DFT results

When HfCrSi2C4 (space group P3m1) is calculated with HISS, the cell volume per atom is 11.8 Å³/atom.

When CaAl2Si2O8 (space group P-3) is calculated with DFT-LDA, the cell volume per atom is 12.5 Å³/atom. In experiments on CaAl2Si2O8 (P-1), the volume is 12.86 Å³/atom (diffraction).

When rhombohedral Mg₂Zn₃SSe₄ (space group R3m, no. 160) (-0.8% biaxial strain parallel to (101̄0)) is calculated with HSE06 hybrid DFT, the cell volume per atom is 23.5 Å³/atom.

When tetragonal Zr₄Cu (space group I4/mmm, no. 139) is calculated with r2SCAN+SOC, the cell volume per atom is 20.8 Å³/atom.

When tetragonal aluminium monoxycarbide (Al₂CO) (space group P4̄m2, no. 115) is calculated with r2SCAN meta-GGA, the cell volume per atom is 11.1 Å³/atom.

When tetragonal MgCoO₂ (space group P4/mmm, no. 123) is calculated with DFT-LDA (remark: not the ground state; doubtful), the cell volume per atom is 8.7 Å³/atom.

When cubic aluminum orthoniobate (AlNbO₄) (space group F4̄3m, no. 216) is calculated with BLYP, the cell volume per atom is 24.8 Å³/atom.

When cubic perovskite rubidium magnesium trichloride (-1% biaxial strain parallel to (110)) is calculated with PET-OMAD-S+D3(BJ) (machine-learned potential), the cell volume per atom is 23.3 Å³/atom. As measured, unstrained RbMgCl3 (P63/mmc) has a volume of 25.54 Å³/atom (diffraction).

When trigonal Ti₃TeSe₅ (space group P31m, no. 157) is calculated with r2SCAN+D3(BJ), the cell volume per atom is 22.9 Å³/atom.

We ran WC on hexagonal zinc monoselenide and found that its cell volume per atom is 22.4 Å³/atom. As measured, ZnSe (P63mc) has a volume of 22.39 Å³/atom (diffraction).

We ran DFT (PBEsol) on orthorhombic BaCa₅Sr₃Mg₃ (space group Cmm2, no. 35) and found that its cell volume per atom is 39.7 Å³/atom.

We ran r2SCAN meta-GGA on Si5GeSn4 (space group I-4m2) (at 4 GPa) and found that its cell volume per atom is 24.7 Å³/atom.

We ran HSEsol on trigonal In₂AlNAs₂ (space group P3m1, no. 156) and found that its cell volume per atom is 21.2 Å³/atom.

We ran DFT-LDA on hexagonal YZn₂ (space group P6̄2m, no. 189) and found that its cell volume per atom is 17.8 Å³/atom.

We ran DFT (PBEsol) on Rb2AgBr3Cl (space group Amm2) and found that its cell volume per atom is 35.2 Å³/atom.

We ran PET-OMat-S (machine-learned potential) on tetragonal BaZn₃ (space group P4/mmm, no. 123) and found that its cell volume per atom is 23.7 Å³/atom.

When tetragonal MgCdPb₂N₄ (space group I4̄, no. 82) is calculated with SevenNet-l3i5 (machine-learned potential), the cell volume per atom is 16.6 Å³/atom.

When tetragonal FrRbK₂OCl₂ (space group I4mm, no. 107) is calculated with HSE06 hybrid DFT, the cell volume per atom is 33.5 Å³/atom.

We ran PET-OMat-S (machine-learned potential) on SiTe2 (space group I-42d) (+1.6% uniaxial strain along [001]) and found that its cell volume per atom is 35.9 Å³/atom.

When trigonal Mg₃Cd₂ZnS₆ (space group P3m1, no. 156) is calculated with DFT (PBEsol), the cell volume per atom is 22.7 Å³/atom.

When rhombohedral Sn₄STe₃ (space group R3̄m, no. 166) (+1% [112̄0] uniaxial strain) is calculated with PET-OMAD-S (machine-learned potential), the cell volume per atom is 29.0 Å³/atom.

We ran SOGGA on SrTiF6 (space group R-3m) (-1.5% biaxial strain in the (0001) plane) and found that its cell volume per atom is 12.6 Å³/atom.

We ran DFT (PBEsol) on tetragonal MgAl₂Se₄ (space group I4̄2m, no. 121) and found that its cell volume per atom is 24.7 Å³/atom.

When tetragonal CaHfPt₂Sn (space group I4̄m2, no. 119) is calculated with r2SCAN meta-GGA, the cell volume per atom is 21.9 Å³/atom.